Simulation summary

lanthanum cobalt arsenide LaCoAs$_2$ (P4/nmm), (101)-oriented surface, 10.9 Å film by r2SCAN (remark: doubtful) -> calculated E$_{gap}$ 0.0 eV
YPd$_2$Sn$_2$ intermetallic (P4/nmm) by r2SCAN -> mean atomic volume 22 Å3/atom
Na$_3$POS$_3$ (Cmc2$_1$) by HSE06 -> unit cell dimension a 9.556 Å, unit-cell parameter b 11.62 Å, unit-cell parameter c 5.932 Å [experiment: a = 9.511, b = 11.546, c = 5.932 Å (diffraction, on the paper's own axes)]
HfZr$_2$SSe$_5$ (P3m1), Cl$_{Se}$ (site 3 of 5), 1 in 20 by rev-vdW-DF2 -> ΔE$_{sub}$ -0.6 eV
Hf$_5$NbFe$_4$ intermetallic (P4/mmm) by PET-OMat-S (machine-learned potential) -> shear modulus (VRH average) 70.25 GPa, VRH Young's modulus 183.4 GPa, c$_{11}$ 286.8 GPa, c$_{12}$ 99.09 GPa, c$_{13}$ 97.72 GPa, c$_{33}$ 252.1 GPa
Si$_2$Te$_3$ (P$\bar{3}$1m), sheet, 1 layer by LDA -> density of states N(E) averaged over approximately E$_F$ ± 0.2 eV 0.437 states/eV per atom
Co$_4$PtNi$_8$ intermetallic (C2/m) by HSE06 (remark: doubtful: it includes the strain energy of another functional's geometry) -> ΔH$_f$ -0.1 eV atom⁻¹
yttrium indium selenide YInSe$_3$ (P2$_1$/m), (100)-oriented surface, 20.9 Å film by r2SCAN -> E$_{surf}$ 0.2 J/m2
hafnium manganese boride Hf$_2$MnB$_2$ (P4/mbm), (101)-oriented surface, 8.7 Å film by PBEsol -> magnetic moment 0.2 μB per atom
Zr$_3$SiC (Cmcm) by r2SCAN+SOC (remark: doubtful: it includes the strain energy of another functional's geometry) -> ΔH$_f$ -0.9 eV atom⁻¹
zirconium aluminum silicide ZrAl$_2$Si (I4/mmm), Sn$_{Al}$, 1 in 18 by rSCAN -> density of states N(E) averaged over approximately E$_F$ ± 0.4 eV 0.353 states/eV per atom
β-Nb$_2$C, (11$\bar{2}$0)-oriented surface, 5.4 Å film by r2SCAN+SOC (remark: doubtful: it includes the strain energy of another functional's geometry) -> E$_{surf}$ 3.3 J/m2
Zr$_4$IrPt intermetallic (P4/mcc), neutral Pt$_{i}$, 24-atom cell, from the pure elements by r2SCAN -> defect formation enthalpy ΔH$_f$ 0.4 eV
La$_2$Ag$_4$ZnGa$_3$ intermetallic (P$\bar{4}$m2) by HISS -> density of states N(E) averaged over approximately E$_F$ ± 0.4 eV 0.507 states/eV per atom
Bi2S2Te (R3m) by r2SCAN+D3(BJ) -> ΔH$_f$ -0.4 eV atom⁻¹
Y2TiPt3Al4 (P-4m2), neutral Al vacancy (site 3 of 3), 30-atom cell, from the pure elements by r2SCAN -> defect formation enthalpy ΔH$_f$ 1.0 eV
Zr$_4$AlC$_2$Sb (P$\bar{6}$m2), (11$\bar{2}$0)-oriented surface, 6.7 Å film by r2SCAN -> E$_{surf}$ 1.8 J/m2
Ca$_8$PN$_4$ (F$\bar{4}$3m), (001)-oriented surface, 15.7 Å film by r2SCAN -> work function φ 2.0 eV
Sr$_2$Pt$_2$In intermetallic (C2/c) by PBEsol -> ΔH$_f$ -0.8 eV atom⁻¹
PtBiS (P213), (001) surface, 9.4 Å film by r2SCAN+SOC -> work function φ 4.6 eV
rubidium telluride Rb$_2$Te$_5$ (C2/m), (001)-oriented surface, 5.1 Å film by LDA -> CBM depth below vacuum 2.9 eV
Sc$_4$As$_2$PS (Imma) by r2SCAN -> ρ$_{calc}$ 4.205 g/cm³, average nearest-neighbour interatomic distance 2.683 Å, unit cell dimension a 7.600 Å, unit-cell parameter b 10.74 Å, unit-cell parameter c 7.599 Å, mean nearest-neighbour (NN) distance of arsenic for a coordination number of 6 2.687 Å
chalcopyrite-type ZnSnP$_2$, Fe$_{Sn}$, 1 in 8 by PBEsol (remark: doubtful: the moment doesn't fit the electron count, so bands are partly filled on this k-mesh) -> total spin moment m$_s$ of the cell 1.777 Bohr magnetons, maximum site-projected spin moment 1.424 Bohr magnetons
rhombohedral BaBiO$_3$ (R$\bar{3}$) by HSE12s -> calculated max. energy gap near E$_F$ 0.994 eV, calculated energy gap between occupied and unoccupied states 0.994 eV
TiNbRh$_6$In$_4$ intermetallic (I4/mmm) by optB88-vdW -> calculated E$_{gap}$ 0.0 eV
CrRh (Cmmm) by mBEEF -> density of states N(E) averaged over approximately E$_F$ ± 0.2 eV 0.980 states/eV per atom, ⟨v$_F$⟩ 2.828 10⁵ m/s
Ti2W2AlC3 (P-6m2), N substituting for C (next to 6 Ti), 5.56% N by HSEsol -> density of states N(E) averaged over approximately E$_F$ ± 0.4 eV 0.408 states/eV per atom
hafnium zirconium niobium nitride HfZr$_5$NbN$_7$ (R3m), neutral Hf$_{Zr}$ (site 4 of 5), 42-atom cell, from the pure elements by PET-OMat-S (machine-learned potential) -> defect formation enthalpy ΔH$_f$ 0.0 eV
strontium ruthenium oxide SrRuO$_3$ (Imma) by r2SCAN -> mean atomic volume 12 Å3/atom [experiment: SrRuO3 (Pnma): volume 12.08 Å³/atom (diffraction)]
hafnium titanium niobium nitride HfTi$_4$NbN$_6$ (Pm), neutral V$_{N}$ (next to 1 Hf and 5 Ti), 24-atom cell by PBEsol -> density of states N(E) averaged over approximately E$_F$ ± 0.4 eV 0.397 states/eV per atom
Ta2W2MoS10, neutral S vacancy (next to 1 Ta and 2 W) in a sheet, 30-atom cell, from the pure elements by optPBE-vdW (remark: doubtful: it includes the strain energy of another functional's geometry) -> defect formation enthalpy ΔH$_f$ 3.1 eV
RbAu$_2$AsS$_4$ (I222) by TPSS -> directionally averaged hole effective mass (harmonic mean) 0.866 mₑ